Computed values

Cs3NbO8 (cesium niobium oxide) in No. 121 by vdW-DF-cx => shear modulus (Hill average) 13.14 GPa, Young's modulus (Hill average) 34.72 GPa, elastic constant C11 68.35 GPa, elastic constant C12 25.40 GPa, elastic constant C13 16.11 GPa
tetragonal La2CoO4 in No. 139 by SevenNet-l3i5 (machine-learned potential) => shear modulus (Hill average) 38.40 GPa, Young's modulus (Hill average) 104.3 GPa, elastic constant C11 182.5 GPa, elastic constant C12 78.18 GPa, elastic constant C13 96.25 GPa, elastic constant C33 201.0 GPa
rock-salt gallium arsenide by GFN1-xTB (tight binding) => shear modulus (Hill average) 23.87 GPa, Young's modulus (Hill average) 64.11 GPa, elastic constant C11 119.7 GPa, elastic constant C12 42.29 GPa, elastic constant C44 17.08 GPa, Poisson's ratio (Hill average) 0.343; vs experiment: GaAs (F-43m): Poisson's ratio = 0.24; GaAs (zincblende, F-43m): shear modulus = 48.8 GPa (isotropic polycrystal average), Young's modulus = 120 GPa
Ta2VN3 (tantalum vanadium nitride) in No. 187 by PET-OMat-S (machine-learned potential) => shear modulus (Hill average) 193.3 GPa, Young's modulus (Hill average) 481.4 GPa, elastic constant C11 515.0 GPa, elastic constant C12 183.8 GPa, elastic constant C13 199.3 GPa, elastic constant C33 663.7 GPa
In4AlAs2Sb3 in No. 160 by PET-OMAD-S+D3(BJ) (machine-learned potential) => shear modulus (Hill average) 21.69 GPa, Young's modulus (Hill average) 57.12 GPa
indium antimonide by PET-MAD-S 1.6+D3(BJ) (machine-learned potential) => shear modulus (Hill average) 21.20 GPa, Young's modulus (Hill average) 55.04 GPa, elastic constant C11 63.15 GPa, elastic constant C12 36.50 GPa, elastic constant C44 28.95 GPa, Poisson's ratio (Hill average) 0.298; vs experiment: shear modulus = 22.1 GPa (isotropic average of measured elastic constants), Young's modulus = 61.9 GPa (zincblende, isotropic polycrystal average), C11 = 67 GPa (zincblende, single crystal, 298 K, adiabatic), C12 = 36.5 GPa (cubic), C44 = 30.2 GPa (cubic, single crystal, 298 K), Poisson's ratio = 0.298 (isotropic average of measured elastic constants)
AgCu3Au2Sn2 intermetallic in No. 38 by MACE-MPA-0 (machine-learned potential) => shear modulus (Hill average) 14.58 GPa, Young's modulus (Hill average) 41.40 GPa, Poisson's ratio (Hill average) 0.419, longitudinal speed of sound in a polycrystal 3.073 km/s, transverse speed of sound in a polycrystal 1.144 km/s, elastic Debye temperature 149.4 K
Sn2STe in R-3m by GGA-PBEsol => shear modulus (Hill average) 30.80 GPa, Young's modulus (Hill average) 77.50 GPa, elastic constant C11 94.27 GPa, elastic constant C12 28.64 GPa, elastic constant C13 40.90 GPa, elastic constant C33 72.29 GPa
TiV2TaO8 (titanium vanadium tantalum oxide) in No. 6 by MACE-MPA-0 (machine-learned potential) => shear modulus (Hill average) 35.99 GPa, Young's modulus (Hill average) 100.7 GPa
Fe2Pt3Ni3 intermetallic in No. 25 by EAM (force field) => shear modulus (Hill average) 49.23 GPa, Young's modulus (Hill average) 135.9 GPa, Poisson's ratio (Hill average) 0.380, longitudinal speed of sound in a polycrystal 4.138 km/s, transverse speed of sound in a polycrystal 1.821 km/s, elastic Debye temperature 265.8 K
indium arsenide in No. 71 by PET-MAD-S 1.6 (machine-learned potential) => shear modulus (Hill average) 30.84 GPa, Young's modulus (Hill average) 79.40 GPa, Poisson's ratio (Hill average) 0.287, longitudinal speed of sound in a polycrystal 3.883 km/s, transverse speed of sound in a polycrystal 2.121 km/s, elastic Debye temperature 247.7 K; vs experiment: InAs (F-43m): shear modulus = 29.5 GPa (isotropic average of measured elastic constants), Young's modulus = 74 GPa, Poisson's ratio = 0.3, longitudinal speed of sound = 4.28 km/s, transverse speed of sound = 2.35 km/s; InAs (sphalerite, F-43m): Debye temperature = 249 K (0 K)
Mg3HgZn2O6 (magnesium mercury zinc oxide) in No. 156 by MACE-MPA-0 (machine-learned potential) => shear modulus (Hill average) 30.80 GPa, Young's modulus (Hill average) 84.43 GPa, elastic constant C11 159.7 GPa, elastic constant C12 88.08 GPa, elastic constant C13 78.09 GPa, elastic constant C33 173.1 GPa
Hf2ZrNb2N5 (hafnium zirconium niobium nitride) in No. 166 by MACE-MPA-0 (machine-learned potential) => shear modulus (Hill average) 110.9 GPa, Young's modulus (Hill average) 294.3 GPa, elastic constant C11 420.9 GPa, elastic constant C12 193.0 GPa, elastic constant C13 234.6 GPa, elastic constant C33 384.7 GPa
SnSiO4 in No. 65, at the lattice parameters of SnGeO4 by GGA-PBEsol => shear modulus (Hill average) 102.5 GPa, Young's modulus (Hill average) 253.2 GPa
HgZnSeTe in No. 160 by Stillinger-Weber (force field) => shear modulus (Hill average) 19.12 GPa, Young's modulus (Hill average) 51.44 GPa, elastic constant C11 77.15 GPa, elastic constant C12 41.48 GPa, elastic constant C13 42.46 GPa, elastic constant C33 94.35 GPa
V4Ni4GeSi3 in Pm by MACE-MPA-0 (machine-learned potential) => shear modulus (Hill average) 78.71 GPa, Young's modulus (Hill average) 205.8 GPa
Nb2Mo2Ge3Si5 in No. 38 by MACE-MPA-0 (machine-learned potential) => shear modulus (Hill average) 131.2 GPa, Young's modulus (Hill average) 318.6 GPa, Poisson's ratio (Hill average) 0.214, longitudinal speed of sound in a polycrystal 7.205 km/s, transverse speed of sound in a polycrystal 4.345 km/s, elastic Debye temperature 584.5 K
Ba2MnFeO6 (barium manganese iron oxide) in No. 123 by SevenNet-0 (machine-learned potential) => shear modulus (Hill average) 56.74 GPa, Young's modulus (Hill average) 147.9 GPa, elastic constant C11 170.8 GPa, elastic constant C12 97.99 GPa, elastic constant C13 102.5 GPa, elastic constant C33 182.2 GPa
cubic lithium sulfide by LDA => shear modulus (Hill average) 34.44 GPa, Young's modulus (Hill average) 81.87 GPa, elastic constant C11 91.15 GPa, elastic constant C12 20.14 GPa, elastic constant C44 33.75 GPa
PtNi2Si6 (platinum nickel silicide) in No. 164 by SevenNet-0 (machine-learned potential) => shear modulus (Hill average) 13.89 GPa, Young's modulus (Hill average) 40.48 GPa, elastic constant C11 169.2 GPa, elastic constant C12 146.6 GPa, elastic constant C13 149.4 GPa, elastic constant C33 191.8 GPa
nickel monosilicide in No. 198, at the lattice parameters of RuSi by PET-OMat-S (machine-learned potential) => shear modulus (Hill average) 15.32 GPa, Young's modulus (Hill average) 41.65 GPa, elastic constant C11 57.15 GPa, elastic constant C12 45.23 GPa, elastic constant C44 28.25 GPa; vs experiment: NiSi (Pnma): Young's modulus = 132 GPa (average in polycrystalline thin film)
Cd3SSeTe in No. 156 by GGA-PBE (remark: doubtful: the k-mesh, or the interpolation on it, may be too coarse) => shear modulus (Hill average) 11.72 GPa, Young's modulus (Hill average) 32.21 GPa, elastic constant C11 60.74 GPa, elastic constant C12 38.04 GPa, Poisson's ratio (Hill average) 0.374, longitudinal speed of sound in a polycrystal 3.339 km/s
MoCo9 intermetallic in No. 187 by PET-OMat-S (machine-learned potential) => shear modulus (Hill average) 80.90 GPa, Young's modulus (Hill average) 212.2 GPa, elastic constant C11 297.4 GPa, elastic constant C12 166.4 GPa, elastic constant C13 104.0 GPa, elastic constant C33 344.3 GPa
Mg5S4Se in No. 139 by SevenNet-0 (machine-learned potential) => shear modulus (Hill average) 34.42 GPa, Young's modulus (Hill average) 88.72 GPa, elastic constant C11 119.8 GPa, elastic constant C12 37.35 GPa, elastic constant C13 52.01 GPa, elastic constant C33 107.3 GPa